Simulation summary

Formula, Space group, Theory, Remark, Mean atomic volume [Å^3/atom], experiment
Ti3Nb3Ge4, "Amm2, orthorhombic", r2SCAN, -, 16, -
CoCuCr2O8, "C2/m, monoclinic", PBEsol, -, 11, -
TaCoGe, Pnma, PBEsol, -, 14, -
LaZnGa3, I-4m2, r2SCAN, -, 20, -
VOF, Pnma, HSE06, -, 10, -
TiSnS2Se2, C2/m, rev-vdW-DF2, doubtful: it relaxed to a cell whose proportions differ from the given one's by over 8%, 23, -
TlBr, "P6_3/mmc, hexagonal", PET-OMAD-S (machine-learned potential), -, 35, TlBr (Pm-3m): volume = 31.52 Å³/atom (diffraction)
alpha-TiCu4, -, PET-OMat-S (machine-learned potential), -, 13, -
Sc10Ag8SnSi, "I4/mmm, tetragonal", HSE06, -, 20, -
KLiZnTe2, "I-4m2, tetragonal", PBEsol, -, 28, -
UWN4, "P4/mmm, tetragonal", HSE06, -, 11, -
Ag5Sn, "R32, rhombohedral", PBEsol, -, 18, -
La2Y3Pt2, "P-1, triclinic", OFR2, -, 28, -
AgPSe, "Pnma, orthorhombic", PET-MAD-S 1.6 (machine-learned potential), -, 23, -
CdAt2, P-3m1, rev-vdW-DF2, -, 39, -
V3Al, Pm-3n, HSE06, -, 14, -
MgCu5, "C2/m, monoclinic", r²SCAN+rVV10, -, 12, -
ZrPdSb, "Pnma, orthorhombic", r2SCAN, -, 20, volume = 19.17 Å³/atom (diffraction)
YbNi2B2C, "I4/mmm, tetragonal", PBEsol, -, 10, -
NbIr3, R-3m, LDA, -, 14, NbIr3 (Pm-3m): volume = 14.72 Å³/atom (diffraction)
NbMo3As6, "Cm, monoclinic", PBEsol, -, 17, -
BaCaSn, "Pnma, orthorhombic", PBEsol, -, 37, -
CdSn5TeS5, "Cm, monoclinic", r2SCAN, -, 27, -
Sc2GaAlO6, R-3, r2SCAN, -, 10, -